compound, symmetry, system, method, remark, result, observed
Pt₂Si, "I4/mmm, no. 139", -, r2SCAN meta-GGA, -, volume 15.4 Å³ per atom, volume = 15.49 Å³/atom (diffraction)
novgorodovaite (Ca₂(C₂O₄)Cl₂·2H₂O), -, "S at the O position (S_O), site 8j at 0.11 0.32 0.99", r²SCAN with HSE06 band edges, further charges may be stable, transition level above valence band (+2/+1) 0.74 eV; transition level below conduction band (+2/+1) 4.52 eV; transition level above valence band (+1/0) 1.24 eV; transition level below conduction band (+1/0) 4.02 eV, -
Al₂CaBa₂P₄, "C2/m, no. 12", "C at the P position (C_P), site 4i at 0.21 0 0.17, in the growth that favours it most", r²SCAN+rVV10 with HSE06 band edges, -, formation energy with Fermi level at valence band top (charge 0) 2.39 eV; formation energy with Fermi level at valence band top (charge -1) 2.43 eV, -
(010)-oriented Ag₃Ca₆Ge₅ surface, "Cm, no. 8", "outermost layer Ag3Ca6Ge5, subsurface Ag3Ca6Ge5", r2SCAN meta-GGA, -, surface energy 1.05 J/m², -
(010)-oriented MgCaSiO₄ olivine surface, -, "outermost layer half a layer of Mg, subsurface O, from the bulk band edges", r2SCAN meta-GGA, -, electron affinity 0.31 eV, -
MgCdTe2, Cm, -, r²SCAN+rVV10 with HSE06 band edges, -, p type limit above valence band 0.10 eV; n type limit below conduction band 0.05 eV, -
1T-PtS₂, -, "O at the S position (O_S), in the growth that favours it most", r²SCAN+rVV10 with HSE06 band edges, -, formation energy with Fermi level at valence band top (charge 0) 1.26 eV; formation energy with Fermi level at valence band top (charge -1) 2.67 eV; formation energy with Fermi level at valence band top (charge -2) 4.27 eV, -
RuGaO₄, "P2₁/c, no. 14", -, r2SCAN meta-GGA, -, volume 10.3 Å³ per atom, -
ZrHfO₄, "Pc, no. 7", "vacancy-Ta pair (V_O–Ta_Hf), an ordered alloy", PBE0, some electrons of Ta_Hf(-3) may be the host's own, binding energy (positive if they attract) (Ta_Hf(-3) + v_O(0) → Ta_Hf–v_O(-3)) 1.24 eV, -
MgO2, Pa-3, "(210) surface, ending in O over Mg, from the bulk band edges", r2SCAN meta-GGA, -, ionization potential 6.23 eV, -
SnAlIn₂Se₆, "C2/c, no. 15", -, r²SCAN+rVV10, -, nearest neighbours (Al–Se) 2.41 Å; nearest neighbours (In–Se) 2.60 Å; nearest neighbours (Sn–Se) 2.84 Å, -
(101̄4)-oriented CdHgTe₂ surface, "R3m, no. 160", "outermost layer half a layer of HgCd, subsurface 2 Te, from the bulk band edges", HSE06 hybrid DFT, -, ionization potential 5.28 eV, -
TiGe2O6, C2/c, "(100) surface, ending in half a plane of O over Ge, half a plane of O and O", r2SCAN meta-GGA, -, outer atoms move out from slab middle (O) 0.00 Å, -
WCu₂O₄, "P1̄, no. 2", "N at the O position (N_O), site 2i at 0.13 0.66 0.6, in the growth that favours it most", r²SCAN with HSE06 band edges, further charges may be stable, formation energy with Fermi level in mid gap 2.35 eV, -
AgLaCaTe₃, "P2₁/m, no. 11", vanadium at the Ca position, r²SCAN+rVV10 with HSE06 band edges, further charges may be stable, emission width at 300 K (electron capture at charge +1) 0.23 eV, -
alpha-TeO2, P41212, "Al on Te's site, in the growth that favours it most", r²SCAN with HSE06 band edges, further charges may be stable, formation energy with Fermi level at valence band top (charge -1) 3.60 eV; formation energy with Fermi level at valence band top (charge -3) 10.96 eV, -